Simulation summary

Li₂HgSnSeTe₃ (Cm, monoclinic), +1.6% [010] uniaxial strain / GW (G₀W₀@r2SCAN) / theoretical E_gap: 1.43 eV
Na2ZnSiS4 (I-4), on the lattice of Na2ZnSiSe4 / SCAN+rVV10 / theoretical E_gap: 3.23 eV
Mg₂TaN₃ (C2/m, monoclinic) / r2SCAN+SOC / theoretical E_gap: 1.51 eV
GaAl₃As₂PSb (Pm, monoclinic), +1% biaxial strain parallel to (001), zero out-of-plane strain / r2SCAN+D3(BJ) / theoretical E_gap: 0.54 eV
TiTaSi₃C₅ (P3m1, trigonal) / HSE06 / theoretical E_gap: 0.00 eV
Ge₂MnSe₄ (R-3m, rhombohedral), at a pressure of 2 GPa / SOGGA / theoretical E_gap: 0.00 eV
In2Al3Sb5 (R3m) / r2SCANh+SOC / theoretical E_gap: 1.21 eV
Ba₃NAs (P6₃/mmc, hexagonal) / rev-vdW-DF2 / theoretical E_gap: 0.58 eV
ZnGa₂Te₂Se₂ (C2, monoclinic) / HSE06 / theoretical E_gap: 1.73 eV
CdZn₃Se₃Te (Cm, monoclinic), uniaxial strain ∥ [001]: +3%, transverse dimensions constant / MN12-SX / theoretical E_gap: 1.11 eV
γ-cuprous bromide (F-43m, cubic), at a pressure of 1 GPa / HSE06 / theoretical E_gap: 2.15 eV [experimental value: CuBr (F-43m) at ambient pressure: band gap = 3.0 eV (approximate)]
PdPt₂Sb₂ (R-3m, rhombohedral), -2% [1-100] uniaxial strain / HSE06 / theoretical E_gap: 0.00 eV
LiZnNO₄ (I-4, tetragonal) / HSE06 / theoretical E_gap: 6.38 eV
CdHfO3 (R-3), on the lattice of MgHfO3 / PBEsol / theoretical E_gap: 3.45 eV
A15 V3Pt (Pm-3n), +1.5% uniaxial strain along [110] / HISS / theoretical E_gap: 0.00 eV [experimental value: unstrained V3Pt (A15, Pm-3n): band gap = 0 eV (a metal, no gap)]
GaB₂As₃ (Imm2, orthorhombic) / HSE06 / theoretical E_gap: 1.15 eV
NbRuNiCu (Pmmm, orthorhombic) / AM05 / theoretical E_gap: 0.00 eV
scandium sesquisulfide (C2/c, monoclinic) / HSE06 / theoretical E_gap: 1.94 eV [experimental value: Sc2S3 (Fddd): band gap = 2.8 eV]
BeCdO2 (I-42d) / QSGW / theoretical E_gap: 4.00 eV
SrAgSi (I-4m2, tetragonal) / r2SCAN+D3(BJ) / theoretical E_gap: 0.00 eV
RhRuAl₂ (Fm-3m, cubic) / r2SCAN+rVV10 / theoretical E_gap: 0.00 eV
lithium platinate (C2/m, monoclinic), +2.25% [100] uniaxial strain / HSE06 / theoretical E_gap: 3.72 eV [experimental value: unstrained Li2PtO3 (C2/m): band gap = 2.3 eV (UV-visible reflectance)]
Pt₃Cu₂ (R-3m, rhombohedral), at a pressure of 16 GPa / mBEEF / theoretical E_gap: 0.00 eV
K₂LiIrH₆ (P-3m1, trigonal) / PBEsol0+SOC / theoretical E_gap: 5.07 eV
NiAl₂ (Fm-3m, cubic) / HSE06 / theoretical E_gap: 0.00 eV
Mg2Zn2STe3 (Pm) / r2SCAN+rVV10 / theoretical E_gap: 1.05 eV
Y₂CrN (C2/m, monoclinic) / PBEsol+DMFT / theoretical E_gap: 0.00 eV
Li₂CdSiSe₄ (I-4, tetragonal), -2.4% [100] uniaxial strain / HSE06 / theoretical E_gap: 3.43 eV
CdZn₂S₂Se (I-4m2, tetragonal) / DD-r2SCANH / theoretical E_gap: 2.73 eV
CaIr₂SiGe (I4mm, tetragonal), +2% biaxial strain parallel to (100), zero out-of-plane strain / r2SCAN / theoretical E_gap: 0.00 eV
Mg₂InBi (P4/mmm, tetragonal) / HSE12s / theoretical E_gap: 0.00 eV
tellurium(IV) oxide (Fdd2, orthorhombic), under biaxial strain of +3% in the (001) plane / HSE06 / theoretical E_gap: 4.08 eV [experimental value: unstrained TeO2 (α, P41212): optical gap = 3.75 eV]